Compound; Symmetry; System; lab value; Functional; Remark; Net magnetic moment [μB per atom]
FeCl2; C2/m; -; FeCl2 (R-3m): saturation moment per atom 1.467 μB (single crystal, in a saturating field, 4.2 K, saturation magnetisation above the metamagnetic transition); WC; not the ground state; 0.00
Co2NiCu; P-6m2, no. 187; -; -; DFT (PBE); -; 1.00
HfTi2VO8; Cmmm, no. 65; +0.8% (010) biaxial strain; -; DFT (PBE); -; 0.08
Ti2NbVO8; Pmmm, no. 47; -; -; DFT (PBE); -; 0.14
NaMn7O7F; P3m1; -1.6% uniaxial strain along [0001]; -; DFT (PBEsol); not the ground state; 2.19
FePt2Ni4; R-3m; -2.4% biaxial strain in the (0001) plane; -; r2SCAN meta-GGA; -; 0.97
hexagonal close-packed nickel; -; -; Ni (Fm-3m): saturation moment per atom 0.604 μB (extrapolated to 0 K); PW91; doubtful; 0.62
CrFe4B2Si; I4/mcm, no. 140; P = 2.5 GPa; -; r2SCAN meta-GGA; -; 1.08
Ti3VO8; Cm, no. 8; +1% (001) biaxial strain; -; HSE06 hybrid DFT; -; 0.08
CrMoO6; P4/mmm; -; -; r2SCAN meta-GGA; -; 0.01
Fe4Pt5Ni7; P-4m2; +3% shear strain between [100] and [001]; -; DFT (PBEsol); -; 1.17
NaFeGeO4; P213, no. 198; -; -; PBE+U; -; 0.00
La2NiSiO6; P-1; -; -; r2SCAN meta-GGA; -; 0.20
L12 Ni3Fe; Pm-3m; +2% biaxial strain in the (001) plane; unstrained Ni3Fe (Cu3Au type, Pm-3m): saturation moment per atom 1.2 μB (ordered, approximate); LAK; -; 1.39
Pb2TiRuO6; I4/m, no. 87; under uniaxial strain of -1.6% in the [001] direction; -; DFT (PBEsol); -; 0.19
FeCo3; Pmmm, no. 47; -; -; DFT (PBEsol); -; 1.80